Simulation summary

## TiTaNb2N4 (P4mm), neutral N vacancy (next to 1 Nb, 1 Ta and 4 Ti), 32-atom cell
r2SCAN results
density of states within about 0.4 eV of the Fermi energy: 0.448 states/eV per atom

## InAuZrTe3, (010) film, about 8 Å thick (on the ordered crystal's own axes), with Ag for the outermost In
HSE06 results
remark: doubtful
work function φ: 4.28 eV

## BiLi2CsBr6 (R-3), Ni_Li defect, substitution level 1/6
HSE06 results
calculated occupied-unoccupied gap: 1.415 eV
total magnetization of the cell: 1 μB
max. atomic spin moment ms: 0.959 μB

## CrAsSe (P213), neutral H interstitial, 24-atom cell, from the pure elements
r²SCAN+rVV10 results
formation energy E_f: 1.04 eV

## (100)-oriented BiMgBaF surface (P4/nmm), 13.9 Å thick
HISS+SOC results
calculated electronic band gap: 1.21 eV
measured: bulk BiMgBaF (LaOAgS-type (1111) tetragonal, P4/nmm): band gap 0.9 eV (powder, diffuse reflectance)

## PtCoSe4 (P2/m), two-dimensional crystal, layer number N = 1
HSE06 results
calculated electronic band gap: 0.00 eV

## Ru2NiCuLa2Ge4 (C222)
AM05 results
remark: doubtful: it includes the strain energy of another functional's geometry
formation enthalpy: -0.57 eV/atom

## W5Ir4Ni (P4/mmm), (110) surface, 7.7 Å film
r²SCAN+rVV10 results
calculated electronic band gap: 0.00 eV

## (100)-oriented Al2Ga2Ca surface (P4/nmm), 8.6 Å thick
MGGAC results
density of states within about 0.2 eV of the Fermi energy: 0.341 states/eV per atom

## (10-10)-oriented Ru3Sc3Ge2Si surface (P-62m), 12.0 Å thick
r²SCAN+SOC results
work function φ: 4.02 eV

## Pt3NiNb4 (Fmm2)
PET-OMat-S (machine-learned potential) results
formation enthalpy: -0.50 eV/atom

## PdRuSb (F-43m)
r²SCAN+SOC results
density of states within about 0.4 eV of the Fermi energy: 0.577 states/eV per atom

## Cu5Pd5B2 (F-43m), neutral O_i defect, 24-site supercell
PBEsol results
density of states within about 0.4 eV of the Fermi energy: 0.349 states/eV per atom

## (100)-oriented In3Sr2 surface (Fdd2), 11.3 Å thick
r2SCAN results
mean nearest-neighbour (NN) spacing: 3.120 angstrom
film thickness measured between the outermost atomic centers: 9.939 angstrom
shortest nearest-neighbor distance: 2.881 angstrom

## (010)-oriented NiTa2Ge surface (P2_1/m), 7.2 Å thick
HSE06 results
calculated electronic band gap: 0.00 eV

## CdCu2GeSSe3 (Cm)
r²SCAN+D3(BJ) results
hole effective mass (harmonic mean over directions): 0.228 m₀

## (110)-oriented AlCuPt surface (F-43m), 4.1 Å thick
PBEsol results
surface energy σ: 1.37 J m⁻²

## stannite-type ZnCu2GeS4, Nb_Ge defect, substitution level 1/5
r2SCAN results
calculated largest energy gap near the Fermi level: 0.530 eV
calculated occupied-unoccupied gap: 0.530 eV
measured: undoped ZnCu2GeS4 (stannite, I-42m): band gap 2.25 eV (300 K, direct)

## Al7Zn2 (P-31m), Cd_Zn defect, substitution level 1/6
rMS-RPBEl results
remark: doubtful
density of states within about 0.4 eV of the Fermi energy: 0.333 states/eV per atom

## (11-20)-oriented RbHS surface (R3m), 7.7 Å thick
HSE12s results
EA: 1.48 eV

## Cu3PtY3La (Pmm2)
r²SCAN+rVV10 results
mean atomic volume: 22.3 A^3/atom

## MgMn2Rh3 (P4/mmm), (101) surface, 11.4 Å film
BEEF-vdW results
remark: doubtful: it includes the strain energy of another functional's geometry
surface energy σ: 1.93 J m⁻²

## V2Sn (I4/mmm), (101) surface, 12.1 Å film
HSE12 results
density of states within about 0.2 eV of the Fermi energy: 0.466 states/eV per atom

## GeSe2 (I-42d), Zn_Ge defect, substitution level 1/10
r²SCAN+rVV10 results
substitution energy E_sub: 1.15 eV

## Pt3MnSr2Si4 (C222)
vdW-DF2 results
density of states within about 0.4 eV of the Fermi energy: 0.567 states/eV per atom
spin polarization near EF: -7.88 %
max. atomic spin moment ms: 2.698 μB

## fluorite PuO2, Cl_O defect, substitution level 1/16
TM results
total magnetization of the cell: 33 μB
max. atomic spin moment ms: 4.305 μB

## (10-10)-oriented AlCu3 surface (P6_3/mmc), 8.9 Å thick
MGGAC results
work function φ: 4.64 eV

## (110)-oriented Al2Ag2Y surface (P4/nmm), 4.2 Å thick
PBEsol results
surface energy σ: 1.31 J m⁻²

## trigonal GeSb4Te7, Co_Ge defect, substitution level 1/4
r2SCAN results
remark: doubtful: the moment doesn't fit the electron count, so bands are partly filled on this k-mesh
total magnetization of the cell: 2.778 μB
max. atomic spin moment ms: 2.003 μB

## TcSrO3 (C2/m)
r2SCAN results
mean atomic volume: 15.0 A^3/atom

## (311)-oriented L12 Ir3Nb surface, 7.0 Å thick
r²SCAN+SOC results
density of states within about 0.2 eV of the Fermi energy: 0.898 states/eV per atom

## (101)-oriented Ti2HfSi2 surface (P4/mbm), 9.0 Å thick
r2SCAN results
density of states within about 0.2 eV of the Fermi energy: 0.805 states/eV per atom